Computed values

In the lab, Na2O (Fm-3m) shows a volume of 14.25 Å³/atom (diffraction). At the r2SCAN level, sodium oxide (Pn-3m) shows a mean atomic volume of 20.7 A^3/atom.
When Sb (R-3m) is measured, the volume is 30.14 Å³/atom (diffraction). At the WC level, rhombohedral antimony (R-3m) shows a mean atomic volume of 29.8 A^3/atom.
At the PBE level, ordered SnSe1.25Te0.75 (P3m1) (on the lattice of W4Se5Te3) shows an average DOS within approximately ±0.4 eV of the Fermi level of 0.610 states/eV per atom.
According to revTPSS, hexagonal tantalum diboride has an average DOS within approximately ±0.2 eV of the Fermi level of 0.333 states/eV per atom and an average electron speed at the Fermi level of 8.771 10⁵ m/s.
Experimentally, Ag2PdO2 (Immm) at ambient pressure has a volume of 13.56 Å³/atom (diffraction). According to PET-OMat-S (machine-learned potential), Ag2PdO2 (Immm) (at 4 GPa) has a mean atomic volume of 13.6 A^3/atom.
At the PBEsol level, CuNbO3 (R-3c) shows a directionally averaged hole effective mass (harmonic mean) of 2.043 mₑ, a Hill shear modulus of 43.32 GPa, a VRH Young's modulus of 122.2 GPa, a single-crystal elastic constant C11 of 348.6 GPa, a single-crystal elastic constant C12 of 208.9 GPa and a single-crystal elastic constant C13 of 174.2 GPa.
At the r2SCAN level, MgCdGeSiO6 (R3) (-1.5% biaxial strain in the (0001) plane) shows an a-axis lattice constant of 4.875 Å, a unit-cell edge length c of 14.37 Å, a density of 5.616 g cm⁻³, a mean nearest-neighbor separation of 1.859 Å, a shortest Mg–neighbor distance in the first coordination shell of 2.026 Å and a first-shell Mg bond distance (max.) of 2.217 Å.
According to SevenNet-l3i5 (machine-learned potential), chalcopyrite copper aluminum disulfide (+2% uniaxial strain along [100]) has a total energy per atom referenced to zero strain of 1.265 meV/atom and a uniaxial normal stress (compression negative) of 1.102 GPa.
At the PBE level, CSiO4 (P-3m1) shows a computed electronic band gap of 1.62 eV.
According to LDA, AgScSTe (P1) (remark: doubtful: it includes the strain energy of another functional's geometry) has an E_f of -0.84 eV per atom.
Experiment gives CsBr (Pm-3m) at ambient pressure a melting point of 636.9 °C. According to r2SCAN, CsCl-type cesium bromide (Pm-3m) (at 4 GPa) has a directionally averaged hole effective mass (harmonic mean) of 0.941 mₑ and a melting temperature T_m of 1965 K.
According to r2SCAN, GeHfO4 (P-421m) has a directionally averaged hole effective mass (harmonic mean) of 1.892 mₑ.
According to TPSS, BaNi2PAs (P4mm) (spins alternating (100) planes) (remark: doubtful: it includes the strain energy of another functional's geometry) has a total energy minus that of the run with ferromagnetic starting moments of 8.62 meV per Ni atom.
At the PET-OMat-S (machine-learned potential) level, cubic cesium lead triiodide shows a polycrystalline longitudinal sound velocity of 2.276 km/s, a shear sound speed (polycrystalline) of 1.191 km/s and a θ_D from the mean sound velocity of 106.1 K.
As measured, AlAs (F-43m) has a shear modulus of 42.4 GPa and a Young's modulus of 116 GPa. At the PBE level, wurtzite AlAs (P63mc) shows a Hill shear modulus of 38.57 GPa, a VRH Young's modulus of 97.15 GPa, a single-crystal elastic constant C11 of 124.0 GPa, a single-crystal elastic constant C12 of 45.07 GPa and a single-crystal elastic constant C13 of 31.52 GPa.
At the r2SCAN+rVV10 level, Pt3NiGeSi3 (Pm) shows an average DOS within approximately ±0.2 eV of the Fermi level of 0.286 states/eV per atom.